We ran GGA-PBEsol on In3P2As (Imm2) and found that its Hill-averaged shear modulus G_H is 30.33 GPa, its polycrystalline Young's modulus (Hill) is 78.38 GPa, its isotropic Poisson ratio (VRH) is 0.292, its empirical-model Hv is 4.580 GPa and its longitudinal wave velocity of the polycrystalline aggregate is 4.515 km/s. When HfMo5N6 (P-31m) is calculated with MACE-MPA-0 (machine-learned potential), the Hill-averaged shear modulus G_H is 170.4 GPa, the polycrystalline Young's modulus (Hill) is 444.0 GPa, the C11 is 551.7 GPa, the C12 is 253.7 GPa, the C13 is 255.6 GPa and the C33 is 773.6 GPa. We ran SevenNet-l3i5 (machine-learned potential) on K2WCl6 (Fm-3m) and found that its Hill-averaged shear modulus G_H is 3.75 GPa, its polycrystalline Young's modulus (Hill) is 10.11 GPa, its C11 is 13.70 GPa, its C12 is 9.92 GPa, its C44 is 5.91 GPa and its isotropic Poisson ratio (VRH) is 0.349. We ran GGA-PBEsol on β-Sn3N4 and found that its Hill-averaged shear modulus G_H is 31.49 GPa, its polycrystalline Young's modulus (Hill) is 86.56 GPa, its C11 is 143.2 GPa, its C12 is 108.8 GPa, its C13 is 71.53 GPa and its C33 is 257.1 GPa. When Sn3N4 (γ, spinel, Fd-3m) is measured, the shear modulus is 64 GPa (nanoindentation). When Sn2Te3Se (R-3m) is calculated with SevenNet-l3i5 (machine-learned potential), the Hill-averaged shear modulus G_H is 7.51 GPa, the polycrystalline Young's modulus (Hill) is 20.02 GPa, the C11 is 35.38 GPa, the C12 is 17.67 GPa, the C13 is 12.34 GPa and the C33 is 27.68 GPa. When TiTaMo2 (Imm2) is calculated with EAM (force field), the Hill-averaged shear modulus G_H is 84.37 GPa, the polycrystalline Young's modulus (Hill) is 220.7 GPa, the isotropic Poisson ratio (VRH) is 0.308, the longitudinal wave velocity of the polycrystalline aggregate is 5.369 km/s, the polycrystalline transverse sound velocity is 2.830 km/s and the θ_D from the mean sound velocity is 369.4 K. When TiGe (F-43m) (using the SnGe cell parameters) is calculated with r²SCAN, the Hill-averaged shear modulus G_H is 4.62 GPa, the polycrystalline Young's modulus (Hill) is 13.26 GPa, the C11 is 37.88 GPa, the C12 is 31.98 GPa and the C44 is 6.24 GPa. We ran EAM (force field) on Pd3Cu (Pmmm) and found that its Hill-averaged shear modulus G_H is 48.66 GPa, its polycrystalline Young's modulus (Hill) is 133.8 GPa, its isotropic Poisson ratio (VRH) is 0.375, its longitudinal wave velocity of the polycrystalline aggregate is 4.657 km/s, its polycrystalline transverse sound velocity is 2.080 km/s and its θ_D from the mean sound velocity is 289.0 K. We ran MACE-MPA-0 (machine-learned potential) on ScTaNi2Ga2 (Pmc21) and found that its Hill-averaged shear modulus G_H is 46.83 GPa, its polycrystalline Young's modulus (Hill) is 126.1 GPa, its isotropic Poisson ratio (VRH) is 0.346, its longitudinal wave velocity of the polycrystalline aggregate is 4.736 km/s, its polycrystalline transverse sound velocity is 2.295 km/s and its θ_D from the mean sound velocity is 311.2 K. We ran PET-OMat-S (machine-learned potential) on TaNbP2 (Imm2) and found that its Hill-averaged shear modulus G_H is 111.6 GPa, its polycrystalline Young's modulus (Hill) is 281.2 GPa, its isotropic Poisson ratio (VRH) is 0.260, its longitudinal wave velocity of the polycrystalline aggregate is 6.295 km/s, its polycrystalline transverse sound velocity is 3.583 km/s and its θ_D from the mean sound velocity is 470.1 K. When SnTe (R-3m) (using the GeTe cell parameters) is calculated with GGA-PBEsol, the Hill-averaged shear modulus G_H is 31.86 GPa, the polycrystalline Young's modulus (Hill) is 85.68 GPa, the isotropic Poisson ratio (VRH) is 0.345, the longitudinal wave velocity of the polycrystalline aggregate is 4.153 km/s, the polycrystalline transverse sound velocity is 2.022 km/s and the θ_D from the mean sound velocity is 227.6 K. Measurements on unstrained SnTe (Fm-3m) find a shear modulus of 20.8 GPa (isotropic average of measured elastic constants), a Young's modulus of 51.2 GPa (ultrasonic pulse echo), a Poisson's ratio of 0.3 (ultrasonic pulse echo), a longitudinal speed of sound of 3250 m/s (ultrasonic pulse echo) and a transverse speed of sound of 1750 m/s, or 1.75 km/s (ultrasonic pulse echo). Measurements on unstrained SnTe (cubic NaCl, Fm-3m) find a Debye temperature of 175 K (calorimetric, three-dimensional Debye fit, 50 K to room temperature). When Hf2ZrTiSi4 (Pm) is calculated with PET-MAD-S 1.6 (machine-learned potential), the Hill-averaged shear modulus G_H is 91.69 GPa, the polycrystalline Young's modulus (Hill) is 224.8 GPa, the isotropic Poisson ratio (VRH) is 0.226, the longitudinal wave velocity of the polycrystalline aggregate is 5.840 km/s, the polycrystalline transverse sound velocity is 3.475 km/s and the θ_D from the mean sound velocity is 448.7 K. When LaBi2Pb (P4/mmm) is calculated with PET-OMat-S (machine-learned potential), the Hill-averaged shear modulus G_H is 16.55 GPa, the polycrystalline Young's modulus (Hill) is 44.67 GPa, the C11 is 58.97 GPa, the C12 is 44.22 GPa, the C13 is 42.72 GPa and the C33 is 70.81 GPa. When PbCdTe2 (R-3m) is calculated with revPBE, the Hill-averaged shear modulus G_H is 17.67 GPa, the polycrystalline Young's modulus (Hill) is 46.10 GPa, the C11 is 60.54 GPa, the C12 is 28.89 GPa, the C13 is 28.67 GPa and the C33 is 59.32 GPa. We ran GGA-PBEsol on SbAl3PAs3 (Pm) (remark: doubtful) and found that its Hill-averaged shear modulus G_H is 23.95 GPa, its polycrystalline Young's modulus (Hill) is 62.32 GPa, its isotropic Poisson ratio (VRH) is 0.301, its longitudinal wave velocity of the polycrystalline aggregate is 4.536 km/s, its polycrystalline transverse sound velocity is 2.421 km/s and its θ_D from the mean sound velocity is 282.0 K. We ran MACE-MPA-0 (machine-learned potential) on ZrNb2CrN4 (Cm) and found that its Hill-averaged shear modulus G_H is 104.0 GPa, its polycrystalline Young's modulus (Hill) is 275.5 GPa, its isotropic Poisson ratio (VRH) is 0.325, its longitudinal wave velocity of the polycrystalline aggregate is 7.392 km/s, its polycrystalline transverse sound velocity is 3.766 km/s and its θ_D from the mean sound velocity is 566.6 K. We ran PET-OMat-S (machine-learned potential) on NbFeN2 (P-4m2) and found that its Hill-averaged shear modulus G_H is 24.17 GPa, its polycrystalline Young's modulus (Hill) is 66.49 GPa, its C11 is 131.6 GPa, its C12 is 37.95 GPa, its C13 is 81.45 GPa and its C33 is 176.9 GPa. We ran r²SCAN on CdHgSe2 (Cm) and found that its Hill-averaged shear modulus G_H is 14.14 GPa, its polycrystalline Young's modulus (Hill) is 38.80 GPa, its isotropic Poisson ratio (VRH) is 0.373, its longitudinal wave velocity of the polycrystalline aggregate is 3.224 km/s, its polycrystalline transverse sound velocity is 1.453 km/s and its θ_D from the mean sound velocity is 158.4 K. When Fe4B3 (C2/c) is calculated with SevenNet-0 (machine-learned potential), the Hill-averaged shear modulus G_H is 93.30 GPa, the polycrystalline Young's modulus (Hill) is 249.7 GPa, the isotropic Poisson ratio (VRH) is 0.338, the longitudinal wave velocity of the polycrystalline aggregate is 7.372 km/s, the polycrystalline transverse sound velocity is 3.644 km/s and the θ_D from the mean sound velocity is 593.6 K. We ran SevenNet-l3i5 (machine-learned potential) on K2BiNbO6 (Fm-3m) and found that its Hill-averaged shear modulus G_H is 82.39 GPa, its polycrystalline Young's modulus (Hill) is 202.9 GPa, its C11 is 283.4 GPa, its C12 is 47.00 GPa, its C44 is 64.48 GPa and its isotropic Poisson ratio (VRH) is 0.231. We ran MACE-MPA-0 (machine-learned potential) on CsAu3Se2 (P-3m1) (on the lattice of CsAu3S2) and found that its Hill-averaged shear modulus G_H is 3.16 GPa, its polycrystalline Young's modulus (Hill) is 8.30 GPa, its C11 is 15.27 GPa, its C12 is 8.51 GPa, its C13 is 6.02 GPa and its C33 is 6.21 GPa. We ran GFN1-xTB (tight binding) on InGaAlP3 (P3m1) and found that its Hill-averaged shear modulus G_H is 33.05 GPa, its polycrystalline Young's modulus (Hill) is 85.86 GPa, its C11 is 119.1 GPa, its C12 is 48.69 GPa, its C13 is 42.48 GPa and its C33 is 135.8 GPa. When BaCaSb4O12 (P-31m) is calculated with MACE-MPA-0+D3(BJ) (machine-learned potential), the Hill-averaged shear modulus G_H is 50.81 GPa, the polycrystalline Young's modulus (Hill) is 129.8 GPa, the C11 is 230.2 GPa, the C12 is 100.7 GPa, the C13 is 48.36 GPa and the C33 is 107.0 GPa. When Sc5GaN6 (C2/m) is calculated with PET-MAD-S 1.6+D3(BJ) (machine-learned potential), the Hill-averaged shear modulus G_H is 152.3 GPa, the polycrystalline Young's modulus (Hill) is 367.5 GPa, the isotropic Poisson ratio (VRH) is 0.206, the longitudinal wave velocity of the polycrystalline aggregate is 9.241 km/s, the polycrystalline transverse sound velocity is 5.621 km/s and the θ_D from the mean sound velocity is 834.7 K.